Calculated properties

When ordered Zn₀.₅Cd₀.₅SnO₃ (R3) (at 10 GPa) is calculated with PBEsol, the lattice parameter a is 5.350 Å, the cell parameter along the c axis is 13.89 Å, the density ρ is 7.396 g/cm³, the mean nearest-neighbour distance is 2.030 Å and the ⟨dNN⟩ (Zn site, 6-fold coordination) is 2.106 Å.
We ran PBEsol on Ta (Im-3m) and found that its lattice parameter a is 3.284 Å, its density ρ is 16.96 g/cm³ and its mean nearest-neighbour distance is 2.844 Å. In experiments on it, a = 3.303 Å (cubic) and the density is 16.6 g/cm³ (bulk).
When Se5Te (C2) (+3% biaxial strain in the (010) plane) is calculated with PBE+D3(BJ), the lattice parameter a is 13.06 Å, the lattice parameter b is 3.979 Å, the cell parameter along the c axis is 7.356 Å, the density ρ is 5.459 g/cm³, the mean nearest-neighbour distance is 2.498 Å and the distance from tellurium to the closest atom in its first coordination shell is 2.686 Å.
We ran PBEsol on Sc2Ge2O7 (Fd-3m) (+1.6% biaxial strain in the (111) plane) and found that its lattice parameter a is 9.686 Å, its density ρ is 5.078 g/cm³, its mean nearest-neighbour distance is 1.941 Å, its distance from germanium to the closest atom in its first coordination shell is 1.869 Å, its longest Ge bond length in the first coordination shell is 1.908 Å and its out-of-plane strain normal to (111) is -1.207 %.
When WTa₅Cr₂N₈ (C2/m) (spin-unpolarized) is calculated with PBEsol, the lattice parameter a is 9.788 Å, the lattice parameter b is 5.737 Å, the cell parameter along the c axis is 5.645 Å, the density ρ is 13.67 g/cm³ and the mean nearest-neighbour distance is 2.141 Å.
We ran PBE on a 2D sheet of InSe (indium monoselenide) and found that its lattice parameter a is 4.084 Å, its mean nearest-neighbour distance is 2.682 Å and its thickness t measured between outermost atomic centres is 5.380 Å.
When NbWMo₂S₈ (Imm2) (-1.5% biaxial strain parallel to (010)) is calculated with PBE+D3(BJ), the lattice parameter a is 3.141 Å, the lattice parameter b is 23.99 Å, the cell parameter along the c axis is 5.448 Å, the density ρ is 5.866 g/cm³, the mean nearest-neighbour distance is 2.400 Å and the distance from niobium to the closest atom in its first coordination shell is 2.427 Å.
We ran PBEsol on chalcopyrite NaPN₂ (-0.8% biaxial strain parallel to (001)) and found that its lattice parameter a is 4.927 Å, its cell parameter along the c axis is 7.081 Å, its density ρ is 3.168 g/cm³, its mean nearest-neighbour distance is 1.826 Å, its distance from phosphorus to the closest atom in its first coordination shell is 1.641 Å and its longest P bond length in the first coordination shell is 1.641 Å. Measurements on unstrained NaPN2 (I-42d) find a = 4.972, c = 6.976 Å (quoted from Landskron et al.).
When Li₃FeNi₄O₈ (C2/m) is calculated with PBE+U, the lattice parameter a is 10.21 Å, the lattice parameter b is 5.857 Å, the cell parameter along the c axis is 5.872 Å and the conventional-cell β is 124.8 degrees.
When NbMoIr6 (P-6m2) (at 2.5 GPa) is calculated with PBEsol, the lattice parameter a is 5.489 Å, the cell parameter along the c axis is 4.393 Å, the density ρ is 19.44 g/cm³, the mean nearest-neighbour distance is 2.703 Å and the ⟨dNN⟩ (Ir site, 12-fold coordination) is 2.725 Å.
We ran PBEsol on MoFeP (Pnma) and found that its lattice parameter a is 5.842 Å, its lattice parameter b is 3.638 Å, its cell parameter along the c axis is 6.660 Å, its density ρ is 8.577 g/cm³, its mean nearest-neighbour distance is 2.273 Å and its distance from phosphorus to the closest atom in its first coordination shell is 2.200 Å.
We ran r2SCAN on ordered Sn₀.₂₅Ge₀.₇₅ (P6̄m2) (-2% biaxial strain parallel to (0001)) and found that its lattice parameter a is 4.090 Å, its cell parameter along the c axis is 13.79 Å, its density ρ is 5.594 g/cm³, its mean nearest-neighbour distance is 2.486 Å, its distance from tin to the closest atom in its first coordination shell is 2.568 Å and its longest Sn bond length in the first coordination shell is 2.827 Å.
When ZrTiSe4 (P2/m) (-1.5% biaxial strain in the (100) plane) is calculated with PBE+D3(BJ), the lattice parameter a is 5.972 Å, the lattice parameter b is 3.559 Å, the cell parameter along the c axis is 6.171 Å, the density ρ is 5.760 g/cm³, the mean nearest-neighbour distance is 2.576 Å and the distance from zirconium to the closest atom in its first coordination shell is 2.648 Å.
When YScInN₃ (I4mm) (+3% biaxial strain parallel to (110)) is calculated with PBE, the lattice parameter a is 3.361 Å, the cell parameter along the c axis is 14.59 Å, the density ρ is 5.863 g/cm³, the mean nearest-neighbour distance is 2.265 Å, the distance from scandium to the closest atom in its first coordination shell is 2.197 Å and the longest Sc bond length in the first coordination shell is 2.436 Å.
When Dy₂Fe₁₁Co₆B₃ (R3̄m) is calculated with PBE, the lattice parameter a is 8.667 Å and the cell parameter along the c axis is 12.43 Å.
When Cd₅ZnS₅Se (P3m1) is calculated with PBE, the lattice parameter a is 4.161 Å, the cell parameter along the c axis is 20.51 Å, the density ρ is 4.679 g/cm³, the mean nearest-neighbour distance is 2.539 Å, the distance from zinc to the closest atom in its first coordination shell is 2.484 Å and the longest Zn bond length in the first coordination shell is 2.487 Å.
We ran PBE on Ba2Ti2Co2As4O (I4/mmm) (+1.2% biaxial strain in the (001) plane) and found that its lattice parameter a is 4.087 Å, its cell parameter along the c axis is 26.71 Å, its density ρ is 5.985 g/cm³, its mean nearest-neighbour distance is 2.524 Å, its distance from titanium to the closest atom in its first coordination shell is 2.043 Å and its longest Ti bond length in the first coordination shell is 2.043 Å.
When Ti₃N₂O₃ (Cm) (-0.5% biaxial strain parallel to (010)) is calculated with r2SCAN, the lattice parameter a is 9.657 Å, the lattice parameter b is 3.846 Å, the cell parameter along the c axis is 9.795 Å, the density ρ is 4.010 g/cm³, the mean nearest-neighbour distance is 1.934 Å and the distance from nitrogen to the closest atom in its first coordination shell is 1.967 Å.
When BaPd₂SbBi (Pmm2) (-2.4% biaxial strain parallel to (001)) is calculated with PBE, the lattice parameter a is 4.752 Å, the lattice parameter b is 4.761 Å, the cell parameter along the c axis is 11.28 Å, the density ρ is 8.863 g/cm³, the mean nearest-neighbour distance is 2.918 Å and the distance from palladium to the closest atom in its first coordination shell is 2.716 Å.
We ran r2SCAN on ordered Ta₂.₅Nb₀.₅CN₂ (Cm) (+1.5% uniaxial deformation along [001]) and found that its lattice parameter a is 10.48 Å, its lattice parameter b is 5.836 Å, its cell parameter along the c axis is 5.327 Å, its density ρ is 12.69 g/cm³, its mean nearest-neighbour distance is 2.098 Å and its distance from tantalum to the closest atom in its first coordination shell is 2.050 Å.
When Pd2GeSi (Pmn21) (+1.5% biaxial strain in the (001) plane) is calculated with r2SCAN, the lattice parameter a is 3.515 Å, the lattice parameter b is 5.835 Å, the cell parameter along the c axis is 6.123 Å, the density ρ is 8.291 g/cm³, the mean nearest-neighbour distance is 2.480 Å and the distance from germanium to the closest atom in its first coordination shell is 2.523 Å.
When ZrMoO₅ (Pm) (-0.5% biaxial strain parallel to (010)) is calculated with PBE, the lattice parameter a is 3.955 Å, the lattice parameter b is 3.799 Å, the cell parameter along the c axis is 6.559 Å, the density ρ is 4.552 g/cm³, the mean nearest-neighbour distance is 1.890 Å and the distance from molybdenum to the closest atom in its first coordination shell is 1.771 Å.
When In₃Ga₃WO₁₂ (R3) (+1% biaxial strain parallel to (0001)) is calculated with PBE, the lattice parameter a is 9.566 Å, the cell parameter along the c axis is 8.589 Å, the density ρ is 6.803 g/cm³, the mean nearest-neighbour distance is 1.974 Å, the distance from indium to the closest atom in its first coordination shell is 2.109 Å and the longest In bond length in the first coordination shell is 2.563 Å.
We ran PBE on CuInO2 (P4mm) and found that its lattice parameter a is 4.002 Å, its density ρ is 6.622 g/cm³, its mean nearest-neighbour distance is 2.077 Å, its distance from copper to the closest atom in its first coordination shell is 2.014 Å and its longest Cu bond length in the first coordination shell is 2.014 Å.
We ran r2SCAN+D3(BJ) on WMoS2Se2 (Pm) (+1% biaxial strain in the (001) plane) and found that its lattice parameter a is 5.654 Å, its lattice parameter b is 3.266 Å, its cell parameter along the c axis is 12.70 Å, its density ρ is 7.106 g/cm³, its mean nearest-neighbour distance is 2.449 Å and its distance from molybdenum to the closest atom in its first coordination shell is 2.412 Å.
When CuZr (Cm) is calculated with PBEsol, the lattice parameter a is 6.409 Å, the lattice parameter b is 8.164 Å, the cell parameter along the c axis is 5.352 Å, the density ρ is 7.607 g/cm³, the mean nearest-neighbour distance is 2.615 Å and the conventional-cell β is 105.2 degrees. Measurements on CuZr (amorphous, metallic glass) find a density of 7.33 g/cm³.
We ran PBEsol on ordered YAlGe₀.₅Si₀.₅ (Amm2) (at 16 GPa) and found that its lattice parameter a is 5.447 Å, its lattice parameter b is 3.846 Å, its cell parameter along the c axis is 9.784 Å, its density ρ is 5.387 g/cm³, its mean nearest-neighbour distance is 2.622 Å and its distance from germanium to the closest atom in its first coordination shell is 2.579 Å.
We ran PBEsol on ordered PbZr₀.₅Ti₀.₅O₃ (Pmm2) and found that its lattice parameter a is 4.008 Å, its lattice parameter b is 7.933 Å, its cell parameter along the c axis is 4.274 Å, its density ρ is 7.937 g/cm³, its mean nearest-neighbour distance is 2.033 Å and its distance from zirconium to the closest atom in its first coordination shell is 1.963 Å.
When Pt₂HgTe₃ (P3̄m1) (-1% biaxial strain parallel to (0001)) is calculated with r2SCAN, the lattice parameter a is 7.877 Å, the cell parameter along the c axis is 5.625 Å, the density ρ is 10.70 g/cm³, the mean nearest-neighbour distance is 2.676 Å, the distance from platinum to the closest atom in its first coordination shell is 2.625 Å and the longest Pt bond length in the first coordination shell is 2.886 Å.
We ran LDA on Cs₂YAsSe (P6̄m2) (+2% biaxial strain parallel to (0001)) and found that its lattice parameter a is 4.768 Å, its cell parameter along the c axis is 10.28 Å, its density ρ is 4.173 g/cm³, its mean nearest-neighbour distance is 3.108 Å, its distance from arsenic to the closest atom in its first coordination shell is 2.753 Å and its longest As bond length in the first coordination shell is 2.753 Å.
We ran PBEsol on B1 lead selenide and found that its lattice parameter a is 6.103 Å, its density ρ is 8.363 g/cm³ and its mean nearest-neighbour distance is 3.051 Å. In experiments on it, a = 6.12 Å (cF8) and the density is 8.1 g/cm³ (300 K).
We ran r2SCAN on Zn₃Bi₂ (Pn3̄m) (at 1.5 GPa) and found that its lattice parameter a is 6.419 Å, its density ρ is 7.710 g/cm³ and its mean nearest-neighbour distance is 2.780 Å.